Compound, Symmetry, Case, Functional, Remark, Result, measured
Mo3Si5C8, P3m1, -, revTPSS, -, D(E) averaged from about 0.4 eV below to about 0.4 eV above EF 0.400 states/eV per atom, -
ordered Cd0.75Zn0.25S, P-42m, "neutral vacant Cd site (site 2 of 2), biaxially strained by -0.5% in the (001) plane, cell of 32 atoms", GGA-PBE, "doubtful: the moment doesn't fit the electron count, so bands are partly filled on this k-mesh", net μ_spin per cell 0.888 Bohr magnetons; maximum local spin moment 0.162 Bohr magnetons, -
TiMoS4, Pm, "two-dimensional (2D) nanosheet, 2-layer slab", PBE+D3(BJ), -, electron work function 6.16 eV, -
anti-NiAs-type NbN, -, "(10-10) surface plane, 5.1 Å thick", GGA-PBEsol, -, D(E) averaged from about 0.2 eV below to about 0.2 eV above EF 0.797 states/eV per atom, -
wurtzite CdS, P63mc, "(10-10) surface, 7.3 Å film", HSE06@PBE, -, ionization energy 6.63 eV, CdS (P63mc): ionisation energy 7.26 eV (photoemission)
V2AlC MAX phase, -, "neutral vacant vanadium site, supercell size: 32 atoms, reference: pure elements", DFT-LDA, doubtful: it includes the strain energy of another functional's geometry, formation enthalpy 4.12 eV, -
orthorhombic ZrRuP, -, -, GGA-PBEsol, -, a 6.401 Å; lattice constant b 3.853 Å; c-axis length 7.281 Å, "a = 6.417, b = 3.862, c = 7.322 Å (on the paper's own axes)"
CdSiCl6, R3, "two-dimensional (2D) nanosheet, 1 ML", rev-vdW-DF2, -, cleavage energy Ecl 0.19 J/m^2, -